| Compound | Space group | System | Theory | Remark | Result | experiment |
|---|---|---|---|---|---|---|
| TaZrCN | P63mc | - | r²SCAN | - | DOS within ~0.2 eV of EF 0.251 states/eV per atom | - |
| La2AsTe | R-3m | biaxially strained by +1% in the (11-20) plane | HSE | - | DOS within ~0.2 eV of EF 0.368 states/eV per atom; mean carrier speed at the Fermi energy 6.358 10⁵ m/s; strain-induced change in total energy 2.343 meV/atom; half-trace of the in-plane stress tensor (compression negative) 1.160 GPa | - |
| RuSn2 | I4/mcm | biaxially strained by +1% in the (110) plane | HSE | - | DOS within ~0.2 eV of EF 0.464 states/eV per atom; strain-induced change in total energy 3.087 meV/atom; half-trace of the in-plane stress tensor (compression negative) 2.570 GPa | - |
| MnFeB2 | Amm2 | - | SCAN | - | DOS within ~0.2 eV of EF 0.357 states/eV per atom; mean carrier speed at the Fermi energy 4.319 10⁵ m/s; spin polarization near EF -18.89 %; maximum site-projected spin moment 2.656 μ_B | - |
| ordered PbGe0.25Sn0.75 | Amm2 | under biaxial strain of -2.4% in the (010) plane, other dimensions fixed | TASK | - | DOS within ~0.2 eV of EF 0.115 states/eV per atom | - |
| MnRu4Ga3 | R-3m | with the lattice vectors of MnCo4Ga3 | GGA-PBEsol | - | DOS within ~0.2 eV of EF 0.578 states/eV per atom; spin polarization near EF 16.57 %; maximum site-projected spin moment 2.233 μ_B | - |
| TiAl3-type Pd3In | - | - | HSE | - | DOS within ~0.2 eV of EF 0.274 states/eV per atom; mean carrier speed at the Fermi energy 9.345 10⁵ m/s | - |
| AuZn5 | P-62m | - | LDA | - | DOS within ~0.2 eV of EF 0.166 states/eV per atom | - |
| Pt2B | Pnnm | - | r²SCAN | - | DOS within ~0.2 eV of EF 0.206 states/eV per atom; direction-averaged Drude plasma frequency 5.803 eV; ρ0λ averaged over transport directions 13.28 10⁻¹⁶ Ω m² | - |
| ZrRhAl2 | P4/mmm | - | r²SCAN | - | DOS within ~0.2 eV of EF 0.585 states/eV per atom; mean carrier speed at the Fermi energy 4.548 10⁵ m/s; direction-averaged Drude plasma frequency 4.985 eV; unscreened plasma energy in the basal plane 5.510 eV; unscreened plasma frequency along c 3.720 eV; ρ0λ averaged over transport directions 11.87 10⁻¹⁶ Ω m² | - |
| Zr2NbSi2 | P4/mbm | - | r²SCAN | - | DOS within ~0.2 eV of EF 0.388 states/eV per atom | - |
| Y2ZrO3 | I4/mmm | with the lattice vectors of Y2ZrN3 | HSE | doubtful | DOS within ~0.2 eV of EF 0.220 states/eV per atom | - |
| Hf2Pt3 | I4/mmm | - | GGA-PBEsol | - | DOS within ~0.2 eV of EF 0.429 states/eV per atom | - |
| ScPt2In | P4/mmm | - | HSE | - | DOS within ~0.2 eV of EF 0.336 states/eV per atom; mean carrier speed at the Fermi energy 7.267 10⁵ m/s; GH 54.30 GPa; aggregate Young's modulus Y (VRH) 145.8 GPa; elastic stiffness coefficient c11 198.6 GPa; elastic stiffness coefficient c12 150.6 GPa | - |
| L21 Ni2ZnGe | - | - | rev-vdW-DF2 | - | DOS within ~0.2 eV of EF 0.512 states/eV per atom; mean carrier speed at the Fermi energy 5.995 10⁵ m/s | - |
| BaMnGe | P4/nmm | biaxially strained by -1% in the (100) plane | GGA-PBEsol | - | DOS within ~0.2 eV of EF 0.838 states/eV per atom; spin polarization near EF -40.15 %; maximum site-projected spin moment 2.346 μ_B; strain-induced change in total energy 1.008 meV/atom; half-trace of the in-plane stress tensor (compression negative) -0.547 GPa | unstrained BaMnGe (P4/nmm): ordered moment = 3.7 μB (for Mn, by neutron diffraction) |